First-principles data

crystal	space group	system	experiment	functional	volume [Å³/atom]
A15 AuNb3	-	biaxially strained by -1.5% in the (111) plane	unstrained AuNb3 (Pm-3n): volume 17.73 Å³/atom (diffraction)	DFT (PBEsol)	17
tetragonal Bi2PdU	P4/nmm, no. 129	-	-	DFT (PBEsol)	24
α-quartz GeO2	P3_121, no. 152	+1.5% strain applied along the [1-100] axis	unstrained GeO2 (P3121): volume 13.54 Å³/atom (298 K, diffraction)	hybrid DFT (HSE06)	14
tetragonal Cs3SeO4F	I4/mcm, no. 140	-	-	DFT (r2SCAN)	22